How well do first-principles methods describe Ca5(AsO4)3F (P-1)?

### Volume
| source | value | notes |
|---|---|---|
| r²SCAN | 13.34 Å³/atom | calculated |
| measured | 13.46 Å³/atom | diffraction |